{"formula": "Al₃PAsSb", "sg": "Cm", "xc": "HSE06@PBE", "calculated smallest direct gap [eV]": 1.474}
{"formula": "ordered Ge₀.₅Si₀.₅O₂", "sg": "Pmn2₁", "case": "[001], [100] shear strain component = +4.5%", "xc": "HSE06@PBE", "calculated smallest direct gap [eV]": 4.851}
{"formula": "Lu2GaAlO6", "sg": "R3", "xc": "PBE", "calculated smallest direct gap [eV]": 4.328}
{"formula": "GaSc₃O₆", "sg": "R3", "case": "(0001) plane strained biaxially by +1%, remaining dimensions unchanged", "xc": "r²SCAN", "calculated smallest direct gap [eV]": 4.874}
{"formula": "Ruddlesden–Popper Li₂SrNb₂O₇", "sg": "Cmcm", "case": "-0.5% uniaxial deformation along [010]", "xc": "PBEsol", "calculated smallest direct gap [eV]": 1.782}
{"formula": "HfZrTi2S8", "sg": "Pm", "xc": "PBE", "calculated smallest direct gap [eV]": 0.493}
{"formula": "LiAgNb₂O₆", "sg": "R3", "case": "(0001) plane strained biaxially by +3.6%", "xc": "PW91", "calculated smallest direct gap [eV]": 2.492}
{"formula": "SiO2", "sg": "P6222", "xc": "PBEsol", "calculated smallest direct gap [eV]": 5.725, "experiment": "SiO2 (P42/mnm): optical gap = 8.75 eV (single crystal, 290 K, optical absorption threshold)"}
{"formula": "K₃B₂Nb₃O₁₂", "sg": "P31m", "xc": "PBEsol", "calculated smallest direct gap [eV]": 2.390}
{"formula": "ordered Ge₀.₂₅Si₀.₇₅C", "sg": "P3m1", "xc": "PBE", "calculated smallest direct gap [eV]": 3.287}
{"formula": "YScAl₂O₆", "sg": "P2₁/c", "xc": "PBE", "calculated smallest direct gap [eV]": 3.364}
{"formula": "rock-salt lead(II) telluride", "xc": "GW (G0W0@PBE)", "calculated smallest direct gap [eV]": 0.924, "experiment": "smallest direct gap = 0.32 eV (rocksalt, 300 K)"}
{"formula": "SrBrI", "sg": "P3m1", "xc": "LDA", "calculated smallest direct gap [eV]": 3.698, "experiment": "SrBrI (Pnma): optical gap = 5.7 eV (78 K)"}
{"formula": "wurtzite cadmium telluride", "sg": "P6₃mc", "case": "+1.5% uniaxial deformation along [11̄00]", "xc": "PBEsol", "calculated smallest direct gap [eV]": 0.670, "experiment": "CdTe (wurtzite, P63mc): band gap = 1.53 eV (nanostructure, micro-photoluminescence)"}
{"formula": "ordered MoS₀.₂₅Se₁.₇₅", "sg": "Pm", "case": "+2% uniaxial deformation along [100]", "xc": "PBE0@PBE", "calculated smallest direct gap [eV]": 2.393}
{"formula": "ilmenite CdSnO3", "sg": "R-3", "case": "on the lattice of CaSnO3", "xc": "HSE06@PBE", "calculated smallest direct gap [eV]": 2.653, "experiment": "unstrained CdSnO3 (ilmenite, R-3): band gap = 3.07 eV"}
{"formula": "InGaSSe", "sg": "P3m1", "xc": "r2SCAN+D4", "calculated smallest direct gap [eV]": 1.065}
{"formula": "cubic potassium fluorosilicate", "case": "uniaxial strain ∥ [001]: +1.6%, transverse dimensions constant", "xc": "HSE06@PBE", "calculated smallest direct gap [eV]": 9.357, "experiment": "unstrained K2SiF6 (Fm-3m): optical gap = 9.6 eV (powder, 7.3 K, exciton peak in synchrotron VUV luminescence excitation spectrum)"}
{"formula": "wurtzite GaAs", "sg": "P63mc", "xc": "PBEsol", "remark": "doubtful: the gap is so narrow that the bands may be crossed or inverted", "calculated smallest direct gap [eV]": 0.033, "experiment": "GaAs (F-43m): band gap = 1.43 eV (bulk)"}
{"formula": "FeSi-type OsSi", "sg": "P213", "xc": "PBE", "calculated smallest direct gap [eV]": 0.569, "experiment": "band gap = 0.34 eV (cubic)"}
{"formula": "ordered AlAs₀.₅Sb₀.₅", "sg": "P3m1", "case": "(0001) plane strained biaxially by -1%", "xc": "PBEsol", "calculated smallest direct gap [eV]": 0.456}
{"formula": "hexagonal gallium(III) phosphide", "case": "-1% uniaxial deformation along [112̄0]", "xc": "HSE06@PBE", "calculated smallest direct gap [eV]": 2.178, "experiment": "GaP (P63mc): band gap = 2.19 eV (nanostructure, film, 10 K, photoluminescence excitation)"}
{"formula": "Sr₂ZrTiO₆", "sg": "Pmm2", "case": "under 8 GPa pressure", "xc": "WC", "calculated smallest direct gap [eV]": 2.562}
{"formula": "B₅P₃As₂", "sg": "R3m", "case": "-1.5% uniaxial deformation along [0001]", "xc": "AM05", "calculated smallest direct gap [eV]": 2.598}